compound, symmetry, system, measured, functional, remark, result
Sn2Si4C3Ge3, P3m1, "neutral Sn-on-Ge antisite (site 2 of 3), 36-atom cell", -, MS2, -, theoretical energy gap between occupied and unoccupied states 0.000 eV
YLuO3, R3c, -, -, MACE-MPA-0+D3(BJ) (machine-learned potential), -, Voigt–Reuss–Hill shear modulus 70.85 GPa; Young's modulus E in the Hill approximation 183.7 GPa; frequency of the highest optical mode at Γ in the computed cell 601.0 cm⁻¹; mixing enthalpy with respect to R-3c Y2O3 and R-3c Lu2O3 -2.510 meV/atom; ν (Hill average) 0.296; longitudinal wave velocity of the polycrystalline aggregate 5.742 km s⁻¹
CdHg4Se4Te (010) surface, Imm2, 6.7 Å thick, -, PBE, -, surface energy γ 0.17 J/m2
Co2Ni3Cu2, R3m, -, -, PET-OMat-S (machine-learned potential), without LO-TO splitting, top zone-centre optical mode 285 cm⁻¹
CaPbTe2, P4/mmm, "neutral H at an interstitial site (H_i), 32-atom host supercell", -, PBE, -, theoretical energy gap between occupied and unoccupied states 0.000 eV
CoCuSi4, R-3m, -, -, MACE-MPA-0 (machine-learned potential), -, Voigt–Reuss–Hill shear modulus 25.85 GPa; Young's modulus E in the Hill approximation 72.95 GPa; C11 180.3 GPa; C12 116.2 GPa; C13 119.7 GPa; C33 159.2 GPa
hexagonal La2O3 (0001) surface, P-3m1, 6.0 Å thick, bulk La2O3 (P-3m1): band gap 5.5 eV, PBE, -, theoretical VBM–CBM gap 3.93 eV
Cs2TeI6 (111) surface, Fm-3m, 20.1 Å thick, -, PBE, -, IP 5.75 eV
dhcp Co (0001) surface, -, 9.9 Å thick, -, PBEsol, -, mean density of states in a window of roughly ±0.2 eV centred on EF 0.948 states/eV per atom; spin polarization near EF -66.60 %; largest on-site spin moment 1.661 μB
rock salt ThN, -, "Cl at the N position (ClN), 1 in every 16 substituted", -, r²SCAN, doubtful, substitutional energy 1.45 eV
Sb2SeSI2, Pmn21, -, -, SevenNet-0+D3(BJ) (machine-learned potential), -, mean atomic volume 32.1 Å3/atom
Mg4SiGe, P4/mmm, -, -, optB88-vdW, -, theoretical VBM–CBM gap 0.34 eV
WMo2S3Se3, Cm, "two-dimensional crystal, 2-layer stack", -, rev-vdW-DF2, -, theoretical VBM–CBM gap 1.10 eV
Sn2BiNbO6, R3, "two-dimensional crystal, 2-layer stack", -, r2SCAN+rVV10, -, cleavage energy Ecl 0.27 J/m2
Ga3Al3As2Sb4, P1, "Si at the Sb position (SiSb) (site 2 of 4), 1 in every 8 substituted", -, LDA, doubtful: it includes the strain energy of another functional's geometry, substitutional energy 0.70 eV
ε-TaN (10-10) surface, P-62m, 6.0 Å thick, -, PBE, -, surface energy γ 3.28 J/m2
NiTeSe, P3m1, -, -, r²SCAN, -, mean density of states in a window of roughly ±0.2 eV centred on EF 0.435 states/eV per atom; average vF 5.394 10⁵ m/s
GeSiO4, P21/c, -, -, PBE+D3(BJ), -, theoretical minimum direct band gap 3.062 eV
TaNbAl6, C2/m, "neutral Nb-on-Al antisite defect (NbAl) (next to 8 Al, 3 Nb and 1 Ta), 24-atom host supercell", -, LDA, -, mean density of states in a window of roughly ±0.4 eV centred on EF 0.329 states/eV per atom
HfTaCrN3, Imm2, -, -, AM05, -, theoretical VBM–CBM gap 0.00 eV
VS2, -, sheet, -, PBE, -, electron work function 5.40 eV
TiCrC2, R-3m, -, -, PBEsol, -, unit-cell parameter a 2.929 Å; unit cell dimension c 14.42 Å; ρ_calc 5.759 g/cc; average nearest-neighbor distance 2.057 Å; minimum interatomic distance 2.038 Å
Al2CTe (11-20) surface, R3m, 9.1 Å thick, -, PBEsol, -, average nearest-neighbor distance 2.100 Å; slab thickness between the outermost nuclei 8.441 Å; minimum interatomic distance 1.850 Å
monoclinic Na2CO3, -, -, "a = 8.92, b = 5.245, c = 6.05 Å (single crystal, 295 K, single-crystal X-ray diffraction, on the paper's own axes)", r²SCAN, -, unit-cell parameter a 8.812 Å; b lattice parameter 5.276 Å; unit cell dimension c 5.951 Å; β (conventional cell) 103.1 deg
rhombohedral Sb, R-3m, -, "volume 29.99 Å³/atom (78 K, diffraction)", SevenNet-l3i5 (machine-learned potential), -, mean atomic volume 32.1 Å3/atom
Hf2CN, P-3m1, "neutral Hf vacancy (VHf), pure-element reservoirs, 36-atom supercell", -, PBEsol, -, defect formation enthalpy ΔHf 6.48 eV
zinc-blende InSb, F-43m, "(110) surface, 4.6 Å film", "ionisation energy 4.84 eV (single crystal, (110) face, 1x1 surface)", WC, -, IP 4.69 eV
RuIrSi4 (11-20) surface, R-3m, 7.6 Å thick, -, PBEsol, -, surface energy γ 1.58 J/m2
RuCoSi2 (110) surface, P4/mmm, 8.1 Å thick, -, RPBE, doubtful: it includes the strain energy of another functional's geometry, surface energy γ 0.98 J/m2
Zr3SiO8, P2/m, -, -, r²SCAN, -, ρ_calc 5.124 g/cc; average nearest-neighbor distance 1.958 Å; unit-cell parameter a 4.678 Å; b lattice parameter 3.155 Å; unit cell dimension c 9.440 Å; β (conventional cell) 91.59 deg
TaMoCo2 (110) surface, Pmmm, 6.5 Å thick, -, r²SCAN, -, mean density of states in a window of roughly ±0.2 eV centred on EF 1.171 states/eV per atom
CoAl, P-6m2, -, CoAl (Pm-3m): density 6.04 g/cm³ (given as specific gravity), PBEsol, -, unit-cell parameter a 2.704 Å; unit cell dimension c 3.755 Å; ρ_calc 5.999 g/cc; average nearest-neighbor distance 2.442 Å; minimum interatomic distance 2.442 Å